DFT results

SCAN+rVV10 gives V4InGaC2 (P-3m1) ((2+2) SL) (remark: doubtful: it includes the strain energy of another functional's geometry) a formation energy per atom of -0.53 eV per atom. r2SCAN predicts that ZrTiTa2V4Ge4 (Pmm2) (2 + 2 superlattice) has a formation energy per atom of -0.57 eV per atom. mBEEF predicts that Pt2Mo-type MoNi2 has a volume of 11.9 Å³/atom. CHGNet 0.3.0 (machine-learned potential) predicts that zinc-blende HgS has a volume of 27.0 Å³/atom. As measured, it has a volume of 25.05 Å³/atom (diffraction). r2SCAN gives Sc2InAlN4 (Pm) a volume of 13.5 Å³/atom. r2SCAN gives Ca2MgBeSb2H2 (P3m1) ((1+1) SL) an electron effective mass m* of 0.37 m0. vdW-DF-cx predicts that SrMg2CuIn (I4mm) has an average DOS within approximately ±0.4 eV of the Fermi level of 0.597 states/eV per atom. M05 predicts that InSH (Pm) has a computed energy band gap of 3.41 eV. HSE06 gives NbPt3 (I4/mmm) a volume of 15.5 Å³/atom. Experimentally, NbPt3 (P21/m) has a volume of 15.35 Å³/atom (diffraction). PET-OMat-S (machine-learned potential) gives TaVIr2 (P4/mmm) (1 + 1 superlattice) an elastic constant C44 of 134.7 GPa, a VRH Poisson's ratio of 0.300, a longitudinal acoustic velocity (polycrystalline average) of 4.969 km s⁻¹, a speed of sound (shear waves, polycrystal) of 2.654 km s⁻¹ and a θ_D^el of 358.0 K. WC predicts that La2Y2Mg2AlGa (Pma2) ((2+2) SL) has an average DOS within approximately ±0.4 eV of the Fermi level of 0.822 states/eV per atom. vdW-DF-cx gives Nb6GaPt (Pm-3) (remark: doubtful: it includes the strain energy of another functional's geometry) a formation energy per atom of -0.31 eV per atom.